211 MAX phase V₂AlC, -1% biaxial strain in the (11-20) plane | HSE06 | mean density of states in a window of roughly ±0.2 eV centred on EF 0.408 states/eV per atom | E_strained − E_unstrained 3.135 meV/atom | direction-averaged in-plane stress σip (positive for tension) -4.271 GPa
Ir2ZnAl (space group P4/mmm) | HSE03 | mean density of states in a window of roughly ±0.2 eV centred on EF 0.192 states/eV per atom | average electron speed at the Fermi level 10.90 10⁵ m/s | Hill shear modulus 125.4 GPa | Young's modulus (Voigt–Reuss–Hill average) 319.7 GPa | stiffness matrix element C11 394.3 GPa | stiffness matrix element C12 161.4 GPa
Nb6MoW3 (space group Amm2) | HISS | mean density of states in a window of roughly ±0.2 eV centred on EF 0.681 states/eV per atom
LaPd₂Ga (space group R-3m, #166) | HSE06 | mean density of states in a window of roughly ±0.2 eV centred on EF 0.436 states/eV per atom | average electron speed at the Fermi level 6.614 10⁵ m/s
Ta₅Nb₂ (space group R-3m, #166) | HSE06 | mean density of states in a window of roughly ±0.2 eV centred on EF 1.031 states/eV per atom
NiCo₂In₃ (space group P4/mmm, #123) | HSE12s | mean density of states in a window of roughly ±0.2 eV centred on EF 0.210 states/eV per atom | spin polarization ratio near the Fermi energy -7.71 % | largest local spin magnetic moment μ_spin 2.006 μB
HfTi₂Se₆ (space group R-3, #148) | LDA | mean density of states in a window of roughly ±0.2 eV centred on EF 0.272 states/eV per atom
ordered SrMg₀.₅Zn₀.₅ (space group P4/mmm, #123) | MN15-L | mean density of states in a window of roughly ±0.2 eV centred on EF 0.863 states/eV per atom | average electron speed at the Fermi level 3.964 10⁵ m/s
WZnAl₂ (space group I-4m2, #119), -1% biaxial strain in the (001) plane | PBEsol | mean density of states in a window of roughly ±0.2 eV centred on EF 0.142 states/eV per atom | E_strained − E_unstrained 3.459 meV/atom | direction-averaged in-plane stress σip (positive for tension) -3.927 GPa
ScAgPb (space group F-43m, #216) | WC | mean density of states in a window of roughly ±0.2 eV centred on EF 0.170 states/eV per atom | average electron speed at the Fermi level 3.546 10⁵ m/s
Ge₂Sn (space group I-4m2, #119) | r2SCAN | mean density of states in a window of roughly ±0.2 eV centred on EF 0.029 states/eV per atom
Nb₄AuAlC₂ (space group P-6m2, #187) | PBEsol | mean density of states in a window of roughly ±0.2 eV centred on EF 0.367 states/eV per atom | Hill shear modulus 107.1 GPa | Young's modulus (Voigt–Reuss–Hill average) 272.7 GPa | stiffness matrix element C11 341.0 GPa | stiffness matrix element C12 118.0 GPa | stiffness matrix element C13 140.8 GPa
NbNiSi (space group P6₃mc, #186) | HSE06 | mean density of states in a window of roughly ±0.2 eV centred on EF 0.283 states/eV per atom | Hill shear modulus 100.5 GPa | Young's modulus (Voigt–Reuss–Hill average) 257.1 GPa | stiffness matrix element C11 335.9 GPa | stiffness matrix element C12 125.7 GPa | stiffness matrix element C13 131.3 GPa
TeSe₃ (space group R-3c, #167) | AM05+SOC (remark: doubtful) | mean density of states in a window of roughly ±0.2 eV centred on EF 0.524 states/eV per atom
V2Ru5Ir (space group Amm2) | HSEsol | mean density of states in a window of roughly ±0.2 eV centred on EF 0.882 states/eV per atom
Pt₄ZnGe₂ (space group P4/mmm, #123) | r2SCAN | mean density of states in a window of roughly ±0.2 eV centred on EF 0.289 states/eV per atom
SrAlSi₂ (space group P-3m1, #164), on the lattice of LaAlSi2 | HISS (remark: doubtful) | mean density of states in a window of roughly ±0.2 eV centred on EF 0.170 states/eV per atom
TiRuAl₆ (space group P4/mmm, #123) | LDA | mean density of states in a window of roughly ±0.2 eV centred on EF 0.419 states/eV per atom
ordered Hf₀.₅Zr₀.₅Ta₂ (space group F-43m, #216) | PBEsol | mean density of states in a window of roughly ±0.2 eV centred on EF 2.040 states/eV per atom | orientationally averaged unscreened plasma frequency 4.130 eV | orientationally averaged ρλ figure of merit 7.257 10⁻¹⁶ Ω m²
Nb₃Pd (space group P4/mmm, #123) | TPSS (remark: doubtful) | mean density of states in a window of roughly ±0.2 eV centred on EF 1.038 states/eV per atom
Zn4S2SeTe (space group P4mm) | SCAN+rVV10 (remark: doubtful: the cell isn't fully relaxed) | mean density of states in a window of roughly ±0.2 eV centred on EF 0.101 states/eV per atom
hcp Rh (space group P63/mmc), at 12 GPa | r2SCAN+rVV10 | mean density of states in a window of roughly ±0.2 eV centred on EF 1.501 states/eV per atom | orientationally averaged unscreened plasma frequency 8.868 eV | ωp (basal plane) 8.318 eV | c-axis Drude plasma frequency 9.877 eV | orientationally averaged ρλ figure of merit 3.588 10⁻¹⁶ Ω m² | in-plane ρλ product 4.406 10⁻¹⁶ Ω m²; vs measured: Rh (Fm-3m): product of resistivity and mean free path 4.5 10⁻¹⁶ Ω m² (film, by Fuchs' model, Fuchs-Sondheimer fit of resistivity against thickness); Rh (Fm-3m) at ambient pressure: plasma energy 5.19 eV (from infrared Drude fit, optical), plasma energy 4.16 eV (from infrared Drude fit, optical)
Pt3Se4Te2 (space group P3m1), at 2 GPa | MN15-L | mean density of states in a window of roughly ±0.2 eV centred on EF 0.296 states/eV per atom
Ba₂ScSnO₆ (space group Fm-3m, #225) | WC | mean density of states in a window of roughly ±0.2 eV centred on EF 0.781 states/eV per atom